(NO2)BF4 (P21/c): theory against experiment

Volume
- measured: 12.36 Å³/atom (100 K, diffraction)
- calculated, r2SCAN+rVV10: 11.76 Å³/atom